DFT results

Calculations on Sr (Fm-3m) with vdW-DF2 yield a calculated bandgap energy of 0.00 eV. Measurements on Sr (Fm-3m) find a band gap of 0 eV (a metal, no gap).
With DFT (PBEsol), we obtain for In2GaN3 (P-3m1) a B_0 of 193 GPa.
Calculations on Pt (Fm-3m, no. 225) with MS2 yield an electronic density of states near the Fermi level (within about 0.2 eV) of 1.740 states/eV per atom and a mean Fermi speed of 4.369 10⁵ m/s.
Calculations on B2 TiRu (Pm-3m) (+0.5% biaxial strain in the (001) plane) with PBE+rVV10L yield a basal-plane resistivity scaling figure of merit (ρ_0λ) of 15.35 10⁻¹⁶ Ω m², a ρλ figure of merit for c-axis transport of 15.57 10⁻¹⁶ Ω m², a ΔE vs. the undeformed cell of 0.982 meV atom⁻¹ and a mean in-plane normal stress in the tension-positive convention of 2.257 GPa.
Calculations on CsCl-type RhIn (Pm-3m, no. 221) with DFT (PBE) yield a B_0 of 151 GPa.
With HSE06 hybrid DFT, we obtain for CuScO2 (R-3m, no. 166) a calculated minimum direct band gap of 3.774 eV. In experiments on CuScO2 (3-layer polytype, R-3m), the optical gap is 3.88 eV (powder, UV-vis absorption spectra).
With LDA+SOC, we obtain for blue gold (AuIn2) (-3% biaxial strain in the (001) plane) an electronic density of states near the Fermi level (within about 0.2 eV) of 0.343 states/eV per atom and a mean Fermi speed of 11.00 10⁵ m/s.
With DFT (PBEsol), we obtain for InAlP2 (P-4m2, no. 115) a B_0 of 76 GPa.
With DFT (PBEsol), we obtain for rock-salt HfN (Fm-3m, no. 225) (+1.2% biaxial strain in the (110) plane) an electron-phonon coupling constant λ of 0.751 and an electronic mean free path at T = 300 K of 5.670 nm.
With DFT (PBEsol), we obtain for CdS (Cmc21) a calculated bandgap energy of 1.09 eV. In the lab, CdS (phase not stated) shows a band gap of 2.4 eV (direct, bulk).
With PBEsol on HSE06 bands+SOC, we obtain for GaBPSb (P3m1) an isotropic average of the electron mobility at T = 300 K of 169.0 cm²/Vs, a μ_n (⊥ c, T = 300 K) of 176.0 cm²/Vs, a 300 K electron mobility along the crystallographic c-axis of 155.1 cm²/Vs, an electron mobility along the stress direction at 300 K of 155.1 cm²/Vs, a mean transverse electron mobility (⊥ to the loading axis, 300 K) of 176.0 cm²/Vs and a p-type carrier mobility at 300 K (orientational average) of 1834 cm²/Vs.
Calculations on AlBNP (P3m1) (-1% uniaxial strain along [11-20]) with DFT-LDA yield a hole effective mass m_h* harmonically averaged over directions of 0.402 mₑ, a ΔE vs. the undeformed cell of 1.262 meV atom⁻¹ and an axial stress under uniaxial loading (tensile positive) of -3.629 GPa.
With RPBE, we obtain for C15 ZrMo2 (-2.4% biaxial strain in the (001) plane) an electronic density of states near the Fermi level (within about 0.2 eV) of 0.544 states/eV per atom.
With DFT (PBEsol), we obtain for CdO (Fm-3m, no. 225) (at 6 GPa) a B_0 of 175 GPa. Experimentally, CdO (monteponite, Fm-3m) at ambient pressure has a bulk modulus of 148 GPa (isothermal).
With DFT (PBEsol), we obtain for α-MgH2 (P42/mnm) (+6.75% shear strain between [001] and [100]) a Voigt–Reuss–Hill shear modulus of 31.92 GPa, a modulus of elasticity (Hill average) of 79.32 GPa, a ΔE vs. the undeformed cell of 5.180 meV atom⁻¹, a shearing stress of 2.436 GPa and a polycrystalline Poisson's ratio ν (Hill average) of 0.242.
Calculations on WTa2 (P-3m1, no. 164) with BLYP yield an atomic volume of 18.0 Å³ per atom.